Calculated properties

When AlB2-type MgB2 [P6/mmm] is calculated with MACE-MPA-0 (machine-learned potential), the min. optical phonon freq. at Γ (imag. as negative) is 327.7 cm^-1. We ran MS0 on Co2Pt3 [C2/m] (remark: doubtful: it includes the strain energy of another functional's geometry) and found that its formation energy per atom is -0.25 eV/atom. When YGaB₂O₆ [R-3] is calculated with HSE06 (remark: doubtful: it includes the strain energy of another functional's geometry), the formation energy per atom is -2.78 eV/atom. We ran SevenNet-0 (machine-learned potential) on Cd₂B₂SiO₇ [P-42₁m] and found that its min. optical phonon freq. at Γ (imag. as negative) is 63.14 cm^-1. We ran r2SCAN on Ti2ZnGa [P4/mmm] (+3.6% biaxial strain in the (001) plane) and found that its perpendicular strain ε⊥ along the (001) normal is -4.757 %. When NaTlAu₂I₄ [I222] is calculated with HSE06, the theoretical minimum vertical band gap is 3.440 eV. When Sr₂ZrPbO₆ [P2₁/c] is calculated with HSE06, the theoretical E_gap is 3.75 eV. We ran rev-vdW-DF2 on Ge₃Sc₂Se₃Te₃ [R3m] and found that its DOS within ~0.4 eV of EF is 0.241 states/eV per atom. When Sr₂TiRuO₆ [I4/mmm] is calculated with mBEEF, the DOS within ~0.4 eV of EF is 0.225 states/eV per atom, the spin polarisation of the electronic states near the Fermi level is -95.85 % and the max. atomic spin moment ms is 1.426 μ_B. When ScPd2Sb [Immm] is calculated with PBEsol, the formation energy per atom is -0.86 eV/atom. In experiments on Fe3Si (Fm-3m), the volume is 11.24 Å³/atom (diffraction). We ran PBEsol on D03 Fe₃Si and found that its mean atomic volume is 10.6 Å^3/atom. When NiCu₅Pd₃ [Imm2] is calculated with PBEsol, the DOS within ~0.2 eV of EF is 0.659 states/eV per atom. We ran r2SCAN on CrMn3Ni2 [Amm2] (+0.8% biaxial strain in the (001) plane) and found that its mean atomic volume is 10.6 Å^3/atom. We ran PBEsol on Hg₃BiI₃ [Pm] (-3% uniaxial strain parallel to [010]) and found that its E(ε) − E(0) is 1.942 meV per atom and its uniaxial stress σ (positive in tension) is -0.516 GPa. When Ni₇Sb [Fm-3m] is calculated with PET-OMat-S (machine-learned potential), the min. optical phonon freq. at Γ (imag. as negative) is 98.39 cm^-1. When Fe₄PtPd₂Ni₃ [P4mm] is calculated with HSE06, the DOS within ~0.2 eV of EF is 0.417 states/eV per atom, the spin polarisation of the electronic states near the Fermi level is -45.12 % and the max. atomic spin moment ms is 3.472 μ_B.